According to r2SCAN+U, CrV5O10 (P-1) has a site magnetic moment (max.) of 2.47 Bohr magnetons, a μ_0M_s of 0.78 T and an energy change from FM to the most stable non-FM ordering of 8.3 meV per magnetic atom.

At the r²SCAN level, the cesium chromium oxide CsCrO2 (No. 82) shows a site magnetic moment (max.) of 2.59 Bohr magnetons, a μ_0M_s of 0.48 T and an energy change from FM to the most stable non-FM ordering of 39 meV per magnetic atom.

At the GGA-PBE level, TiCl3 (Cmcm) shows a site magnetic moment (max.) of 0.55 Bohr magnetons, a μ_0M_s of 0.00 T, a modulus of the electron spin polarization P(E_F) of 0.0 % and an energy change from FM to the most stable non-FM ordering of -6 meV per magnetic atom.

According to r²SCAN, the actinium iron arsenide AcFe5As3 (No. 11) has a site magnetic moment (max.) of 2.95 Bohr magnetons, a μ_0M_s of 0.63 T, a modulus of the electron spin polarization P(E_F) of 38 % and an energy change from FM to the most stable non-FM ordering of -4 meV per magnetic atom.

According to r2SCAN+rVV10, the cesium manganese tin telluride Cs2MnSnTe4 (No. 70) has a site magnetic moment (max.) of 4.37 Bohr magnetons, a μ_0M_s of 0.00 T and an energy change from FM to the most stable non-FM ordering of -6 meV per magnetic atom.

According to r2SCAN+U, the strontium cobalt iron oxide Sr3CoFeO7 (No. 107) (remark: the magnetic order is undecided) has a site magnetic moment (max.) of 3.50 Bohr magnetons, a μ_0M_s of 0.55 T, a modulus of the electron spin polarization P(E_F) of 100 % and an energy change from FM to the most stable non-FM ordering of 1 meV per magnetic atom.

At the GGA-PBE level, the nickel manganese fluoride NiMnF6 (No. 225) shows a site magnetic moment (max.) of 2.49 Bohr magnetons, a μ_0M_s of 0.53 T and an energy change from FM to the most stable non-FM ordering of 36 meV per magnetic atom. When NiMnF6 (LiSbF6 type, R-3) is measured, the saturation moment per atom is 0.569 μB (4.2 K, magnetization vs 1/H).

According to r2SCAN+U, SrLaVO4 (C2) has a site magnetic moment (max.) of 1.43 Bohr magnetons, a μ_0M_s of 0.00 T and an energy change from FM to the most stable non-FM ordering of -17 meV per magnetic atom.

At the r²SCAN level, TiFeAs (Pnma) shows a site magnetic moment (max.) of 2.50 Bohr magnetons, a μ_0M_s of 0.00 T, a modulus of the electron spin polarization P(E_F) of 0.0 % and an energy change from FM to the most stable non-FM ordering of -39 meV per magnetic atom.

According to r²SCAN, the titanium copper hydride TiCuH (No. 129) has a site magnetic moment (max.) of 0.32 Bohr magnetons, a μ_0M_s of 0.00 T, a modulus of the electron spin polarization P(E_F) of 0.0 % and an energy change from FM to the most stable non-FM ordering of -7 meV per magnetic atom.

At the r²SCAN level, the sodium calcium manganese telluride Na4Ca5Mn2Te9 (No. 12) shows a site magnetic moment (max.) of 4.19 Bohr magnetons, a μ_0M_s of 0.00 T and an energy change from FM to the most stable non-FM ordering of -199.7 meV per magnetic atom.

According to r2SCAN+U+rVV10, CaMnScO4 (C2) has a site magnetic moment (max.) of 3.31 Bohr magnetons, a μ_0M_s of 0.00 T and an energy change from FM to the most stable non-FM ordering of -5 meV per magnetic atom.

At the r²SCAN level, GdRhC6 (P-62m) (remark: the magnetic order is undecided) shows a site magnetic moment (max.) of 6.98 Bohr magnetons, a μ_0M_s of 0.00 T, a modulus of the electron spin polarization P(E_F) of 0.0 % and an energy change from FM to the most stable non-FM ordering of -3 meV per magnetic atom.

According to r2SCAN+rVV10, CuFeO(OH)2F (P21) has a site magnetic moment (max.) of 3.69 Bohr magnetons, a μ_0M_s of 0.00 T and an energy change from FM to the most stable non-FM ordering of -40.3 meV per magnetic atom.

At the r²SCAN level, the chromium hafnium sulfide Cr3Hf4S8 (No. 12) shows a site magnetic moment (max.) of 3.49 Bohr magnetons, a μ_0M_s of 0.51 T, a modulus of the electron spin polarization P(E_F) of 16 % and an energy change from FM to the most stable non-FM ordering of 9 meV per magnetic atom.

At the r2SCAN+U level, Mn7O6Cl2 (No. 3) shows a site magnetic moment (max.) of 4.00 Bohr magnetons, a μ_0M_s of 0.25 T and an energy change from FM to the most stable non-FM ordering of -148 meV per magnetic atom.

At the r2SCAN+U level, YNiO3 (P21/c) shows a site magnetic moment (max.) of 1.48 Bohr magnetons, a μ_0M_s of 0.22 T and an energy change from FM to the most stable non-FM ordering of 17 meV per magnetic atom. In the lab, it shows an ordered moment of 1.4 μB (monoclinic distorted perovskite, insulating state, powder, for Ni).

At the r2SCAN+U level, the lithium iron oxide Li2FeO3 (No. 2) shows a site magnetic moment (max.) of 3.24 Bohr magnetons, a μ_0M_s of 0.00 T and an energy change from FM to the most stable non-FM ordering of -58 meV per magnetic atom.

At the r2SCAN+U level, Ni2B6O11 (P3121) (remark: the magnetic order is undecided) shows a site magnetic moment (max.) of 1.71 Bohr magnetons and a μ_0M_s of 0.32 T.

At the r2SCAN+U level, CoAs2O6 (No. 162) shows a site magnetic moment (max.) of 2.68 Bohr magnetons, a μ_0M_s of 0.00 T and an energy change from FM to the most stable non-FM ordering of -5 meV per magnetic atom. When it is measured, the ordered moment is 2.66 μB (for Co, low-temperature neutron powder diffraction).

At the r2SCAN+U level, the cesium chromium oxide CsCr6O12 (No. 87) shows a site magnetic moment (max.) of 2.00 Bohr magnetons, a μ_0M_s of 0.70 T, a modulus of the electron spin polarization P(E_F) of 100 % and an energy change from FM to the most stable non-FM ordering of 20.2 meV per magnetic atom.

According to HSE, Ra2GdWO6 (P63/mmc) has a site magnetic moment (max.) of 6.81 Bohr magnetons, a μ_0M_s of 0.00 T and an energy change from FM to the most stable non-FM ordering of 0.0 meV per magnetic atom.

According to r²SCAN, CrCoAs2S2 (No. 4) has a site magnetic moment (max.) of 2.77 Bohr magnetons, a μ_0M_s of 0.37 T and an energy change from FM to the most stable non-FM ordering of 7.9 meV per magnetic atom.

According to r²SCAN, the Nb-Fe-Al compound NbFe4Al8 (No. 139) has a site magnetic moment (max.) of 1.90 Bohr magnetons, a μ_0M_s of 0.44 T and a modulus of the electron spin polarization P(E_F) of 5 %.